Calculated properties

vdW-DF-cx run on Mg2Zn5STe6 [Cm] (remark: doubtful: it includes the strain energy of another functional's geometry) finished: formation energy from the elements = -0.5 eV/atom
MACE-MPA-0 (machine-learned potential) run on Sc2PdAuGa4 [Amm2] finished: mean atomic volume = 18 Å^3/atom
HSE06+D3(BJ) run on Sr3In2O4Te2 [R-3m], at 1.5 GPa (remark: doubtful: it relaxed to a cell whose proportions differ from the given one's by over 8%) finished: calculated energy band gap = 0.0 eV
PET-OMat-S+D3(BJ) (machine-learned potential) run on TlInCl6 [C2], -3.6% biaxial strain in the (001) plane, other dimensions held finished: energy relative to the unstrained structure = 12.31 meV atom⁻¹, half-trace of the in-plane stress tensor (compression negative) = -2.145 GPa
DFT (LDA) run on NbPtS4 [P2/m] finished: mean density of states in a window of roughly ±0.2 eV centred on EF = 0.588 states/eV per atom
SCAN+rVV10 run on Nb2CrMn [Fm-3m] finished: mean atomic volume = 14 Å^3/atom
HSEsol run on MgVBr6 [R-3], +1.5% biaxial strain in the (0001) plane (remark: doubtful: the run may have ended in a false, metastable or unconverged electronic or spin state) finished: max. atomic spin moment ms = 1.660 Bohr magnetons
PET-OMat-S (machine-learned potential) run on Lu2ZnSi2 [Immm] finished: formation energy from the elements = -0.6 eV/atom
DFT (PBEsol) run on Pr2Zr2O5S2 [I4/mmm] finished: mean atomic volume = 17 Å^3/atom
DFT (r2SCAN) run on HfSnO4 [P-4m2], at 6 GPa finished: lattice constant a = 3.534 Å, lattice constant c = 5.239 Å, density = 9.166 g/cm3, average nearest-neighbor distance = 2.025 Å, minimum first-shell coordination distance d_min of Sn = 2.030 Å, d_max from Sn to its first coordination shell = 2.030 Å
LDA+SOC run on GaAs5 [Cc], at 8 GPa finished: mean density of states in a window of roughly ±0.4 eV centred on EF = 0.341 states/eV per atom
DFT (PBEsol) run on Zr5S4 [I4/m], at 5 GPa finished: mean atomic volume = 19 Å^3/atom
PET-OMat-S (machine-learned potential) run on Y2Pt4CdGa [P-3m1] finished: lowest zone-centre optic mode frequency (negative when imaginary) = 52.37 1/cm
DFT (PBEsol) run on rhombohedral double perovskite La2MnNiO6 finished: calculated energy band gap = 0.4 eV; vs expt.: La2MnNiO6 (P21/c): band gap 1.4 eV
DFT (PBEsol) run on AgCu [R-3m], +1.5% uniaxial strain along [0001] finished: mean atomic volume = 14 Å^3/atom
DFT (r2SCAN) run on La2FeRhGe4 [Amm2] finished: lattice constant a = 4.180 Å, lattice parameter b = 4.261 Å, lattice constant c = 17.91 Å, density = 7.567 g/cm3, average nearest-neighbor distance = 2.624 Å, minimum first-shell coordination distance d_min of La = 3.221 Å